Calculated properties

HSE run on AlB3GaN5 (R3m), at 10 GPa finished: volume = 7.5 Å³/atom
GGA-PBEsol run on CIrMgNi2 (P4/mmm) finished: volume = 11.7 Å³/atom
GGA-PBEsol run on ordered Li3Sb0.5As0.5 (P-6m2), 1 + 1 superlattice finished: volume = 17.5 Å³/atom
r2SCAN+SOC run on NbRe3 (P42/mmc) finished: volume = 15.6 Å³/atom
PBEsol+D3 run on BrH4N phase III, +0.75% uniaxial strain along [100] finished: volume = 9.9 Å³/atom; vs measured: unstrained BrH4N (P4/nmm): volume 11.70 Å³/atom (diffraction)
PET-MAD-S 1.6 (machine-learned potential) run on MgP4 (P21/c) finished: volume = 19.8 Å³/atom; vs measured: volume 19.46 Å³/atom (diffraction)
r2SCAN-L run on Ag2CaIn (Fm-3m) finished: volume = 21.9 Å³/atom
r²SCAN run on AlO4V (P2/c) finished: volume = 9.1 Å³/atom
r²SCAN run on Na2SnTe4Zn (I-4) finished: volume = 35.9 Å³/atom
r2SCAN+rVV10 run on AsNS2F6 (C2/m), at 0.5 GPa finished: volume = 14.8 Å³/atom
GGA-PBEsol run on Cd5HgSe4Te2 (P3m1), +4.5% uniaxial strain along [11-20] finished: volume = 30.5 Å³/atom
GGA-PBEsol run on O6Ra2SbY (Fm-3m) finished: volume = 15.2 Å³/atom